Within DFT-PBEsol, ordered Ba0.5Ca0.5ZrO3 in No. 44 (strained +3% in shear between [001] and [010]) is found to have a calculated bandgap of 3.65 eV.
Within DFT (LDA), Co3PtSi4 in R3 is found to have a calculated bandgap of 0.00 eV.
Within HSEsol, PdN6H12O4 in No. 12 is found to have a calculated bandgap of 1.51 eV.
CZTS in No. 82 (uniaxial strain ∥ [100]: +3%) was studied in revPBE+D3(BJ), where its calculated bandgap equals 0.34 eV.
γ-CuI in F-43m was studied in GW (G0W0 from PBE), where its calculated bandgap equals 2.14 eV. In experiments on it, the band gap is 3.1 eV (zincblende).
In2GaP3 in I-4m2 was studied in DFT-PBEsol, where its calculated bandgap equals 0.56 eV.
Within GW (G0W0 from PBEsol), 1T-SnSe2 in P-3m1 is found to have a calculated bandgap of 0.77 eV. Experiment gives it a band gap of 1.0 eV (1T layered hexagonal (trigonal), optical absorption).
A 2D form of carbon (in-plane uniaxial ε = +4%, ⊥ shortest lattice translation, other dimensions kept constant) was studied in DFT-PBE, where its calculated bandgap equals 0.00 eV.